Sr2Cu3O5 [Cmmm] by PBEsol+U (remark: without LO-TO splitting) => highest zone-center phonon 585 cm⁻¹
ThZn2 [P6/mmm, #191] by r²SCAN (remark: has imaginary modes; without LO-TO splitting) => highest zone-center phonon 190 cm⁻¹
LaY3V4O16 [C222, #21] by r²SCAN (remark: without LO-TO splitting) => highest zone-center phonon 912 cm⁻¹
K2MoBr5Cl [C2, #5] by r2SCAN+U+rVV10 (remark: has imaginary modes; without LO-TO splitting) => highest zone-center phonon 318 cm⁻¹
GeTe2F12 [Pnnm, #58] by r2SCAN+rVV10 (remark: without LO-TO splitting) => highest zone-center phonon 695 cm⁻¹
GaSiTe3 [P-31m] by r2SCAN+rVV10 (remark: without LO-TO splitting) => highest zone-center phonon 488 cm⁻¹
KB21H18 [C2, #5] by r²SCAN (remark: without LO-TO splitting) => highest zone-center phonon 2754 cm⁻¹
CsCl-type TlI by r2SCAN+rVV10 (remark: without LO-TO splitting) => highest zone-center phonon 35 cm⁻¹; vs lab value: zone-centre TO phonon 52 cm⁻¹ (CsCl type)
kurgantaite SrCaB5O9Cl·H2O by r²SCAN (remark: without LO-TO splitting) => highest zone-center phonon 3491 cm⁻¹
graftonite-type Mn3(PO4)2 [P21/c] by r2SCAN+U (remark: without LO-TO splitting) => highest zone-center phonon 1118 cm⁻¹
Ba2NiPtO6 [P-3m1, #164] by r2SCAN+U (remark: without LO-TO splitting) => highest zone-center phonon 635 cm⁻¹
Ag4Ni3Sb2O10 [C2/m, #12] by r2SCAN+U (remark: without LO-TO splitting) => highest zone-center phonon 676 cm⁻¹
Cu2MgF8 [P21/c, #14] by r²SCAN (remark: without LO-TO splitting) => highest zone-center phonon 716 cm⁻¹
Na4ScSbO6 [C2, #5] by r²SCAN (remark: without LO-TO splitting) => highest zone-center phonon 601 cm⁻¹
Ag3CrO4Cl [P4/nmm] by r²SCAN (remark: has imaginary modes; without LO-TO splitting) => highest zone-center phonon 869 cm⁻¹
BeZnSi2P4 [I-4, #82] by r²SCAN (remark: without LO-TO splitting) => highest zone-center phonon 558 cm⁻¹
MnIn2HfO6 [R3, #146] by r2SCAN+U (remark: without LO-TO splitting) => highest zone-center phonon 656 cm⁻¹
ordered Ba0.8Sr0.2O [I4/m, #87] by r²SCAN (remark: without LO-TO splitting) => highest zone-center phonon 309 cm⁻¹
Y3Ag4AsS8 [R-3m, #166] by r²SCAN (remark: has imaginary modes; without LO-TO splitting) => highest zone-center phonon 298 cm⁻¹
NaDySe2 [R-3m, #166] by r2SCAN+rVV10 (remark: without LO-TO splitting) => highest zone-center phonon 192 cm⁻¹
FeTiO3 [Cc, #9] by r2SCAN+U (remark: without LO-TO splitting) => highest zone-center phonon 757 cm⁻¹; vs lab value: FeTiO3 (ilmenite, R-3): highest zone-centre phonon 681.7 cm⁻¹ (300 K, Raman spectroscopy)
Ba3Mo2O9 [R-3c, #167] by r²SCAN (remark: without LO-TO splitting) => highest zone-center phonon 844 cm⁻¹
BaAl2O4 [Ama2, #40] by r²SCAN (remark: without LO-TO splitting) => highest zone-center phonon 946 cm⁻¹
BaNdFe2O5 [Pmma, #51] by r2SCAN+U (remark: without LO-TO splitting) => highest zone-center phonon 657 cm⁻¹
Ba7SrTi8O24 [I4mm, #107] by r²SCAN (remark: has imaginary modes; without LO-TO splitting) => highest zone-center phonon 785 cm⁻¹
LuBiO3 [C2/c, #15] by r²SCAN (remark: without LO-TO splitting) => highest zone-center phonon 635 cm⁻¹
GaPO2S2 [C2, #5] by r²SCAN (remark: without LO-TO splitting) => highest zone-center phonon 1033 cm⁻¹
cubic Ag2O [Pn-3m] by r²SCAN (remark: without LO-TO splitting) => highest zone-center phonon 549 cm⁻¹; vs lab value: highest zone-centre phonon 540 cm⁻¹ (powder, 300 K, far-infrared absorption)
Ca2AlCrO5 [Ima2] by r2SCAN+U (remark: without LO-TO splitting) => highest zone-center phonon 822 cm⁻¹
Y3Pd2Si3 [Cmcm, #63] by r²SCAN (remark: without LO-TO splitting) => highest zone-center phonon 347 cm⁻¹
alpha-Sr2P2O7 by r²SCAN (remark: without LO-TO splitting) => highest zone-center phonon 1194 cm⁻¹
BaGaGe [P63/mmc, #194] by r²SCAN (remark: has imaginary modes; without LO-TO splitting) => highest zone-center phonon 237 cm⁻¹